{"formula": "α-WO3", "sg": "P4/nmm, No. 129", "case": "+6.75% shear, axes [100] and [001]", "xc": "vdW-DF3-opt2", "energy relative to the unstrained cell [meV/atom]": 11.56, "shear stress [GPa]": 3.892}
{"formula": "CsMnRuO6", "sg": "P-31m", "xc": "PET-OMat-S (machine-learned potential)", "volume [Å³/atom]": 17.2}
{"formula": "Pb5CdSn2Se8", "sg": "Cm", "xc": "N12", "remark": "doubtful", "mean electron mass [m_e]": 0.18}
{"formula": "Fe3Co3Cu4", "sg": "P3m1, No. 156", "case": "in the Fe3Co3Pd4 lattice", "xc": "r²SCAN+rVV10", "density of states within about 0.2 eV of the Fermi level [states/eV per atom]": 0.801, "spin polarisation near the Fermi level [%]": -61.82, "largest spin moment on one atom [μB]": 3.057}
{"formula": "BaCuTeO6", "sg": "P-31c", "xc": "r²SCAN", "energy of formation [eV/atom]": -1.44}
{"formula": "SnSi2", "sg": "P6_422, No. 181", "xc": "GGA-PBEsol", "density [g/cm³]": 4.760, "mean distance to the nearest neighbour [Å]": 2.622, "lattice constant a [Å]": 5.712, "lattice constant c [Å]": 6.478, "mean distance from the Sn site to its 10 nearest neighbours [Å]": 3.108}
{"formula": "Ni4P2O9", "sg": "Pnma, No. 62", "xc": "PBEsol+U", "net moment [μB/atom]": 0.53}
{"formula": "Ge2N2O", "sg": "Cmc2_1, No. 36", "xc": "PET-MAD-S 1.6 (machine-learned potential)", "volume [Å³/atom]": 13.7, "measured": "volume = 13.68 Å³/atom (diffraction)"}